Simulation summary

When TaVB4(11-20) surface (P6/mmm, No. 191) (7.6 Å film) is calculated with HSE06, the calculated band gap is 0.00 eV. When Ti2In2N(10-11) surface (R-3m, No. 166) (8.1 Å film) is calculated with HISS, the calculated band gap is 0.00 eV. When Cr2Pd3Pt5 (Pm, No. 6) is calculated with r²SCAN (remark: not the ground state), the calculated band gap is 0.00 eV. When Ca4FeO5(100) surface (I4/m, No. 87) (3.7 Å film) is calculated with HSE06, the calculated band gap is 2.72 eV. We ran AM05 on galena (lead sulfide) (Fm-3m, No. 225) and found that its calculated band gap is 0.29 eV. Measurements on it find a band gap of 0.41 eV (cubic, 298 K). When a sheet of BiAsSe3 (R3m) (2 layers) is calculated with HISS, the calculated band gap is 1.11 eV. When Zr2N2O (I4/mmm, No. 139) is calculated with LDA, the calculated band gap is 1.47 eV. We ran HISS on a slab cut parallel to the (100) plane of AgCu4Al2 (about 8 Å thick (on the ordered crystal's own axes), with Ir for the outermost Ag) and found that its calculated band gap is 0.00 eV. We ran r²SCAN on Sc8Te3S5Se2 (P1, No. 1) and found that its calculated band gap is 0.00 eV. We ran HSE06 on the (10-10) surface of SrAu2AgZn2 (P-3m1) (15.4 Å film) and found that its calculated band gap is 0.00 eV. When a (111) film of VPd3 (about 11 Å thick, with Pt for the outermost Pd) is calculated with HSE06, the calculated band gap is 0.00 eV. When MgScAu2(110) surface (Fm-3m, No. 225) (7.0 Å film) is calculated with HSE06, the calculated band gap is 0.00 eV. We ran optB86b-vdW on C54 RuAl2(001) surface (6.6 Å film) and found that its calculated band gap is 0.00 eV. In the lab, bulk RuAl2 (Fddd) shows a band gap of 0.3 eV (polycrystal, 95% dense, Arrhenius fit of resistivity above 500 K). When the (101) surface of La3V2N6 (I4/mmm) (11.4 Å film) is calculated with HSE06, the calculated band gap is 0.00 eV. We ran HSE06+D3(BJ) on Ga8Te5Se3 (Pm, No. 6) and found that its calculated band gap is 1.19 eV. We ran HSE06 on the (100) surface of Ba2Cu4Zn5 (C2/m) (10.2 Å film) and found that its calculated band gap is 0.00 eV.